Computed values

crystal, space group, case, functional, result, experimental value
Sr₂BN₂I, P6₃/mmc, -, r2SCAN+rVV10, D_calc 4.09 g/cm3; ΔE vs. competing phases 16 meV/atom; E_coh per atom 5.04 eV per atom, Sr2BN2I (monoclinic): density = 3.936 g/cm³ (calculated from X-ray cell)
RhPd₂Pt₆, Immm, -, DFT (PBE), ΔE vs. competing phases 16 meV/atom, -
Mn3Ir3Ge2B, P-62m, -, r2SCAN meta-GGA, theoretical band-gap energy 0.00 eV, -
CaYTi₂O₆, P2₁, -, r2SCAN+U, magnetic moment per atom 0.10 μB/atom, -
Cs₃W₅S₁₀F₃, P1, -, r2SCAN+rVV10, theoretical minimum direct energy gap 1.61 eV, -
CaAl2Si2-type BaCd₂As₂, -, -, a fit to the RPA's screening (on r2SCAN's bands), inverse screening length 1.21 Å⁻¹, -
Sr₂BC₂N₂(CN), Cm, -, HSE06 hybrid DFT, theoretical band-gap energy 2.22 eV, -
Pt₄AgHg₃, I4/mmm, -, r2SCAN meta-GGA, volume per atom 17.2 Å³ per atom, -
CoB2O4, C2/c, -, r2SCAN+U, magnetic moment per atom 0.00 μB/atom, -
LiI, Fm-3m, -, r2SCAN meta-GGA, magnetic moment per atom 0.00 μB/atom, -
LiBiS₂, P2/m, -, DFT (PBE), volume per atom 23.8 Å³ per atom, -
CrOF₃, P4₂/mnm, -, r2SCAN+rVV10, D_calc 3.65 g/cm3; ΔE vs. competing phases 282 meV/atom; E_coh per atom 4.09 eV per atom; Fermi-level density of states 0.59 per eV per atom, -
NaNbMo₂Se₃, P2₁/m, -, r2SCAN meta-GGA, volume per atom 22.0 Å³ per atom, -
MnO, Cmc2₁, transition: Néel, PBE force theorem, θCW (magnetic force theorem) -1832 K; magnon bandwidth W (force theorem) 157 meV; spin-wave velocity c from force-theorem calculations 36.1 km s⁻¹, "MnO (fcc, Fm-3m): Curie-Weiss temperature = -610 K"
NaBiO₂, C2/c, -, HSE06 hybrid DFT, theoretical band-gap energy 2.00 eV, -
Cs2KP, P63/mmc, -, r2SCAN meta-GGA, electronic part of the relative permittivity at the r²SCAN level 6.63, -
Gd₂OSe₂, Pnma, -, r2SCAN meta-GGA, volume per atom 22.7 Å³ per atom, "volume = 22.22 Å³/atom (153 K, diffraction)"
Mg3MnO4, Pmmn, -, r2SCAN+rVV10, D_calc 3.51 g/cm3; E_coh per atom 5.21 eV per atom, -
K₂CuO₂, Immm, -, r2SCAN meta-GGA, theoretical band-gap energy 1.33 eV, -
Cs₂LiVF₆, I4/mmm, -, r2SCAN+rVV10, K0 40 GPa, -
U₄BN₄, Cmcm, -, r2SCAN meta-GGA, magnetic moment per atom 0.00 μB/atom, -
quartz-type GaPO₄, -, -, r2SCAN meta-GGA, D_calc 3.55 g/cm3; ΔE vs. competing phases -60 meV/atom; E_coh per atom 5.24 eV per atom, "density = 3.54 g/cm³ (trigonal (quartz form), X-ray density)"
alpha-quartz SiO₂, -, -, DFT (PBE), magnetic moment per atom 0.00 μB/atom, -
CsYZn₃Se₅, R3m, -, r2SCAN+rVV10, ΔHf -1.28 eV per atom, -
BiPtI, F-43m, -, r2SCAN+rVV10, ΔHf -0.28 eV per atom, -
Cr3F7, Cmmm, -, r2SCAN+U, maximum local moment m_max 2.88 μB; magnetization 0.00 T; ferromagnetic stabilization energy relative to the lowest competing magnetic order -119.2 meV per magnetic atom, -
alpha-MoCl₃, C2/m, -, r2SCAN+rVV10, maximum local moment m_max 1.94 μB; magnetization 0.00 T; ferromagnetic stabilization energy relative to the lowest competing magnetic order -87.5 meV per magnetic atom, -
KCu2NbSe4, Ama2, -, r2SCAN meta-GGA, volume per atom 26.2 Å³ per atom, volume = 25.42 Å³/atom (diffraction)
Pb₂CoWO₆, R3, -, DFT (PBE), magnetic moment per atom 0.00 μB/atom, -
CePO₄, C2/m, -, r2SCAN+U, theoretical band-gap energy 2.07 eV, -
NaLi(HSO₄)₂, P1, -, r2SCAN meta-GGA, electronic part of the relative permittivity at the r²SCAN level 2.22, -
BeSe2O5, C2, -, r2SCAN+rVV10, volume per atom 13.7 Å³ per atom, -